Simulation summary

GGA-PBEsol gives Cd3In in Immm, No. 71 (ε_[100] = +1.6%, uniaxial) an average volume per atom of 22.7 Å³/atom.
GFN1-xTB (tight binding) predicts that WMo2VS8 in Pmm2, No. 25 (remark: without LO-TO splitting) has an ω_max(Γ) of 433 cm^-1.
GGA-PBE gives copper peroxide (CuO2) in Fd-3m, No. 227 (ε_biax = +2% in the (001) plane) a DOS within ~0.4 eV of EF of 0.763 states/eV per atom, a spin polarization around the Fermi energy of 58.48 %, a max. atomic spin moment ms of 0.308 μ_B, an E_strained − E_unstrained of 0.863 meV per atom and an average in-plane normal stress (+ tensile, − compressive) of 1.145 GPa.
GGA-PBE predicts that Ta2PbSiGe4 in P-42m, No. 111 (ε_biax = -1% in the (001) plane) has an average volume per atom of 26.6 Å³/atom.
MACE-MPA-0 (machine-learned potential) predicts that Fe3GeS4O in P-6m2, No. 187 (ε_biax = -1.2% in the (0001) plane) has an E_strained − E_unstrained of 2.166 meV per atom and an average in-plane normal stress (+ tensile, − compressive) of -1.657 GPa.
PBE+D3(BJ) gives Bi2Pd in I4/mmm (+2.4% biaxial strain in the (001) plane) an average volume per atom of 24.5 Å³/atom. Measurements on unstrained Bi2Pd (I4/mmm) find a volume of 24.46 Å³/atom (diffraction).
GGA-PBE predicts that BaSnZr2O6 in Pmm2 has a CBM effective mass of 0.78 m_e.
PET-OMat-S (machine-learned potential) gives Hf2Ta3C5 in R-3m, No. 166 (ε_[1-100] = +0.5%, uniaxial) an E_strained − E_unstrained of 0.385 meV per atom and a longitudinal stress in uniaxial tension (+) or compression (−) of 2.115 GPa.